Computed values

Task: estimate the r2SCAN result for trigonal GaBAsSb (No. 156).
Answer: lowest optical phonon frequency at Γ (imaginary shown as negative) 36.70 1/cm

Q: What does optB88-vdW give for H6O2ICl (R3m) (remark: doubtful: it relaxed to a cell whose proportions differ from the given one's by over 8%)?
A: The lowest optical phonon frequency at Γ (imaginary shown as negative) is 88.78 1/cm.

Q: What does HISS give for hexagonal ordered Ba0.75Sr0.25 (No. 187)?
A: The lowest optical phonon frequency at Γ (imaginary shown as negative) is 18.71 1/cm.

Task: estimate the PBEsol result for CuGa2AsS2 (I-4m2).
Answer: lowest optical phonon frequency at Γ (imaginary shown as negative) 69.15 1/cm, orientation-averaged phonon thermal conductivity at room temperature 12.73 W/m·K, in-plane (⊥ c) lattice thermal conductivity at room temperature 14.32 W/m·K and isotropic average of the lattice thermal conductivity tensor at room temperature in the absence of isotopic disorder 12.86 W/m·K

Q: What does PBEsol give for monoclinic LaBiO2Se (No. 11) (+3% uniaxial strain along [001], other dimensions held)?
A: The lowest optical phonon frequency at Γ (imaginary shown as negative) is 55.33 1/cm, the average high-frequency dielectric constant is 7.447 and the polarization-averaged long-wavelength refractive index is 2.729.

Q: What does PET-OMAD-S+D3(BJ) (machine-learned potential) give for InAl3PSb3 (R3m) (-3% uniaxial strain along [11-20])?
A: The lowest optical phonon frequency at Γ (imaginary shown as negative) is 35.55 1/cm.

Q: What does SOGGA11 give for trigonal Cd3HgSTe3 (No. 156) (-0.5% uniaxial strain along [11-20])?
A: The lowest optical phonon frequency at Γ (imaginary shown as negative) is 22.41 1/cm.

Q: What does r2SCAN give for TiO (P-62m) (-0.8% biaxial strain in the (10-10) plane)?
A: The lowest optical phonon frequency at Γ (imaginary shown as negative) is 257.0 1/cm.

Task: estimate the r2SCAN result for Sc2FeRuIn2 (Amm2) (+1.2% uniaxial strain along [100]).
Answer: lowest optical phonon frequency at Γ (imaginary shown as negative) 111.8 1/cm

Q: What does PBEsol give for MgCN2 (I-4m2)?
A: The lowest optical phonon frequency at Γ (imaginary shown as negative) is 170.9 1/cm, the average high-frequency dielectric constant is 2.824, the polarization-averaged long-wavelength refractive index is 1.681 and the extraordinary minus ordinary refractive index is 0.449.

Q: What does MACE-MPA-0 (machine-learned potential) give for triclinic Li2Ca2BrCl5 (No. 1)?
A: The lowest optical phonon frequency at Γ (imaginary shown as negative) is 38.74 1/cm.

Q: What does PBEsol give for Fe2GaB2 (Cmmm)?
A: The lowest optical phonon frequency at Γ (imaginary shown as negative) is 144.3 1/cm.

Q: What does HSE06 give for triclinic P2OSeS (No. 1) (on the lattice of As2OSeS)?
A: The lowest optical phonon frequency at Γ (imaginary shown as negative) is 40.37 1/cm.

Task: estimate the PBEsol result for anatase (TiO2) (-1.6% biaxial strain in the (001) plane).
Answer: lowest optical phonon frequency at Γ (imaginary shown as negative) 148.7 1/cm, orientation-averaged phonon thermal conductivity at room temperature 8.701 W/m·K, in-plane (⊥ c) lattice thermal conductivity at room temperature 10.37 W/m·K, lattice contribution to the c-axis thermal conductivity at room temperature 5.362 W/m·K and isotropic average of the lattice thermal conductivity tensor at room temperature in the absence of isotopic disorder 8.727 W/m·K
As measured, TiO2 (I41/amd) has a thermal conductivity of 13.9 W/(m K) (film, 345 nm, in the basal plane, 295 K, beam-offset time-domain thermoreflectance) and a thermal conductivity of 4.3 W/(m K) (film, 345 nm, along c, 295 K, time-domain thermoreflectance). As measured, TiO2 (anatase, I41/amd) has a thermal conductivity of 5.7 W/(m K) (300 nm polycrystalline sputtered film, through-thickness, electrical conductivity below 3 S/m, pulsed light heating thermoreflectance).

Task: estimate the PBEsol result for tetragonal lanthanum manganese silicide LaMn2Si2 (No. 139).
Answer: lowest optical phonon frequency at Γ (imaginary shown as negative) 152.8 1/cm

Q: What does LDA give for trigonal Mg2Zn2S3Se (No. 156)?
A: The lowest optical phonon frequency at Γ (imaginary shown as negative) is 36.08 1/cm.

Q: What does PBE0+SOC give for Zn2TiPbO6 (R3)?
A: The lowest optical phonon frequency at Γ (imaginary shown as negative) is 102.3 1/cm.

Task: estimate the PBEsol result for orthorhombic cobalt germanide CoGe2 (No. 64) (+1.5% biaxial strain in the (001) plane, other dimensions held).
Answer: lowest optical phonon frequency at Γ (imaginary shown as negative) 107.5 1/cm

Task: estimate the PBEsol result for rhombohedral calcium lanthanum zirconium oxide CaLa2ZrO6 (No. 146).
Answer: lowest optical phonon frequency at Γ (imaginary shown as negative) 117.0 1/cm, average high-frequency dielectric constant 4.570, polarization-averaged long-wavelength refractive index 2.138 and extraordinary minus ordinary refractive index -0.061

Task: estimate the HISS result for CaTiPt2Al (I-4m2).
Answer: lowest optical phonon frequency at Γ (imaginary shown as negative) 108.5 1/cm

Task: estimate the MACE-MPA-0 (machine-learned potential) result for orthorhombic intermetallic Nb4Mo3Ru (No. 47).
Answer: lowest optical phonon frequency at Γ (imaginary shown as negative) 100.6 1/cm

Task: estimate the r2SCAN result for monoclinic yttrium silver selenide YAgSe2 (No. 12) (-1% biaxial strain in the (010) plane).
Answer: lowest optical phonon frequency at Γ (imaginary shown as negative) 48.66 1/cm, average high-frequency dielectric constant 7.047 and polarization-averaged long-wavelength refractive index 2.655

Q: What does PET-OMat-S (machine-learned potential) give for La2Rh2AlSi (P4mm)?
A: The lowest optical phonon frequency at Γ (imaginary shown as negative) is 85.40 1/cm.

Q: What does vdW-DF2 give for Ba2Sn (I4/mmm)?
A: The lowest optical phonon frequency at Γ (imaginary shown as negative) is 49.57 1/cm.